1. monoclinic ordered Hf0.25Zr0.5Ti0.25O2 (Pm, No. 6), under uniaxial strain of -1% in the [001] direction: LDA theoretical Eg^dir 3.586 eV
2. orthorhombic B7GaN8 (Imm2, No. 44): vdW-DF theoretical Eg^dir 1.971 eV
3. alpha-PbO2-type magnesium hydride, Pca2₁ before geometry optimization: PBEsol theoretical Eg^dir 3.530 eV
4. orthorhombic ordered Si0.5Ge0.5 (Pmma, No. 51), under uniaxial strain of +2.4% in the [001] direction: rSCAN theoretical Eg^dir 0.880 eV
5. ordered SiAs0.5P0.5, freestanding sheet, biaxially strained in plane by +1%: HSE06 theoretical Eg^dir 2.500 eV
6. orthorhombic BiOBr (bismuth oxybromide) (Pnma, No. 62), +1.5% isotropic strain within the (001) plane: r2SCAN+D4 theoretical Eg^dir 3.312 eV [measured: unstrained BiOBr (P4/nmm): smallest direct gap 3.0 eV (293 K, optical absorption)]
7. m-zirconia: HSE06 theoretical Eg^dir 5.278 eV [measured: smallest direct gap 5.3 eV (monoclinic, electron energy loss spectroscopy)]
8. trigonal InN3ScY (P3m1, No. 156), under uniaxial strain of -1% in the [0001] direction: LDA theoretical Eg^dir 1.976 eV
9. PbTiO3 (Amm2): HSEsol theoretical Eg^dir 3.651 eV
10. BiSbSe2Te (R3m): GW (G0W0@PBEsol) theoretical Eg^dir 0.574 eV [measured: BiSbSe2Te (tetradymite solid solution, R-3m): band gap 0.3 eV (77 K, scanning tunneling spectroscopy)]
11. orthorhombic TlGaSe2 (thallium gallium diselenide) (I222, No. 23), uniaxially strained by +3% along [010], zero transverse strain: HSE06@PBE theoretical Eg^dir 1.149 eV
12. trigonal GeSi2 (P3m1, No. 156): HSE06 theoretical Eg^dir 1.290 eV